Calculations on Mn2NiAs3 (space group R-3c) with r²SCAN yield a V/N of 16 Å³ per atom.
Calculations on KMgP3O9 (space group P-6c2, No. 188) with r2SCAN0 yield a V/N of 13 Å³ per atom. As measured, it has a volume of 13.19 Å³/atom (diffraction).
With r2SCAN+rVV10, we obtain for Al2Se3 (space group Imm2) a computed Eg of 1.9 eV. In experiments on Al2Se3 (wurtzite, P63mc), the band gap is 3.1 eV (298 K).
Calculations on ReO3-type scandium trifluoride with PBE0 yield a V/N of 16 Å³ per atom. As measured, it has a volume of 16.15 Å³/atom (300 K, diffraction).